| crystal | symmetry | case | theory | remark | result | experiment |
|---|---|---|---|---|---|---|
| Pd | Fm-3m | (001) surface, 5.9 Å film | GGA-PBEsol | doubtful: it includes the strain energy of another functional's geometry | surface energy 2.00 J/m2 | Pd (fcc, Fm-3m): mean surface energy 2.1 J/m² |
| BaSrHfZrO6 | P4/mmm | Sb substituting for Zr, 1 in 4 | GGA-PBEsol | - | calculated widest gap near the Fermi level 2.393 eV; calculated gap between filled and empty levels 0.000 eV | - |
| Cs2Au2I5Cl | I4mm | - | GGA-PBEsol | - | electron effective mass 0.16 m_e | - |
| wurtzite lithium chloride | - | (10-10) facet, 6.8 Å thick film | r²SCAN | - | electron affinity 1.33 eV | - |
| ordered W0.5Mo0.5S2 | P-6m2, No. 187 | - | HSE | - | calculated widest gap near the Fermi level 1.362 eV; calculated gap between filled and empty levels 1.362 eV | W0.5Mo0.5S2 (alloy, P63/mmc): band gap 1.4 eV (photoluminescence at ambient conditions) |
| 1T-titanium ditelluride | P-3m1, No. 164 | free-standing 2D crystal, 4 ML | LDA | - | density of states within about 0.2 eV of the Fermi level 0.470 states/eV per atom | - |
| Si7C | P-4m2, No. 115 | neutral Si(C) center, supercell of 32 atoms | GFN1-xTB (tight binding) | - | density of states within about 0.4 eV of the Fermi level 0.103 states/eV per atom | - |
| Cs2O | R-3m | - | B3LYP | - | calculated widest gap near the Fermi level 1.815 eV; calculated gap between filled and empty levels 1.815 eV | band gap 2.0 eV |
| W2Mo2SSe7 | P3m1, No. 156 | neutral S(i) center, supercell of 36 atoms | PBE+D3(BJ) | - | largest shift of a host atom 1.464 Å | - |
| TiVS4 | P2/m, No. 10 | free-standing 2D crystal, 2 ML | PBE+D3(BJ) | - | cleavage energy 0.61 J/m2 | - |
| Ba2SrHfTi2O9 | Cmmm, No. 65 | - | GGA-PBE | - | mean distance from Hf to its 6 nearest neighbours 2.079 Å | - |
| B2 ScAg | - | (110) facet, 14.4 Å thick film | GGA-PBE | - | work function 3.61 eV | - |
| Fe4Ni3 | C2/m, No. 12 | (110) facet, 3.9 Å thick film | GGA-PBE | - | work function 4.64 eV | - |
| NbW2GeSi5 | Cm, No. 8 | - | GGA-PBEsol | - | density of states within about 0.4 eV of the Fermi level 0.238 states/eV per atom | - |
| boron subphosphide (B6P) | R-3m, No. 166 | (10-11) facet, 9.5 Å thick film | r²SCAN | - | work function 5.91 eV | - |
| In8P6AsSb | Cm, No. 8 | - | GGA-PBE | - | volume 28.0 Å³/atom | - |
| ordered In0.5Ga0.5Sb | P-4m2, No. 115 | neutral V(Sb) center (next to 4 In), relative to the pure elements, supercell of 24 atoms | PET-OMat-S+D3(BJ) (machine-learned potential) | - | formation energy 1.70 eV | - |
| ordered LiBr0.5Cl0.5 | P4/mmm, No. 123 | - | HSEsol | - | calculated band gap 6.61 eV | - |
| Ta2Nb2C3 | R3m, No. 160 | Mo(Nb) center (3-fold site), 1 out of 8 | LDA | doubtful: it includes the strain energy of another functional's geometry | substitution energy 0.70 eV | - |
| Ga6Te3Se2S | - | sheet | LDA | doubtful | ionization potential 5.04 eV | - |
| BaSr2O3 | P-3m1 | - | HSE06@PBE | - | calculated band gap 4.29 eV | - |
| NbSnS4 | P3m1 | - | GGA-PBE | - | density of states within about 0.4 eV of the Fermi level 0.327 states/eV per atom | - |
| PtTe | R-3m, No. 166 | neutral Pt(i) center, supercell of 28 atoms | GGA-PBEsol | - | density of states within about 0.4 eV of the Fermi level 0.446 states/eV per atom | - |
| K3GaO3 | C2/m, No. 12 | Sr(K) center (6-fold site), 1 out of 12 | r²SCAN | doubtful: it includes the strain energy of another functional's geometry | substitution energy 0.03 eV | - |
| cesium dichloroiodide (CsICl2) | R-3m, No. 166 | neutral Cl(I) center, relative to the pure elements, supercell of 32 atoms | SevenNet-0 (machine-learned potential) | doubtful: it relaxed to a cell whose proportions differ from the given one's by over 8% | formation energy 0.66 eV | - |
| Bi2Te2Se | - | neutral Bi(Se) center in a sheet, supercell of 35 atoms | revPBE | - | work function 4.96 eV | - |
| Cd2Sn3O8 | C2/m, No. 12 | - | GGA-PBEsol | doubtful: it includes the strain energy of another functional's geometry | formation energy -1.53 eV/atom | - |
| ScAl5N6 | C2/m, No. 12 | (010) facet, 8.8 Å thick film | SevenNet-0+D3(BJ) (machine-learned potential) | - | surface energy 3.94 J/m2 | - |
| Pt3TeS2Se3 | - | sheet | LDA | - | ionization potential 5.91 eV | - |
| TlIn | Imma, No. 74 | (110) facet, 5.6 Å thick film | PW91 | doubtful: it includes the strain energy of another functional's geometry | surface energy 0.28 J/m2 | - |
| skippenite (Bi2Se2Te) | R-3m | sheet, 1 layer | PBE0@PBE | - | calculated smallest direct gap 2.515 eV | bulk Bi2Se2Te (alloy, R-3m): band gap 0.25 eV (ARPES at 10-80 K) |
| Mg3Cu2As2Te | P4/mmm, No. 123 | neutral Cu(i) center, relative to the pure elements, supercell of 32 atoms | GGA-PBE | doubtful: it includes the strain energy of another functional's geometry | formation energy 0.71 eV | - |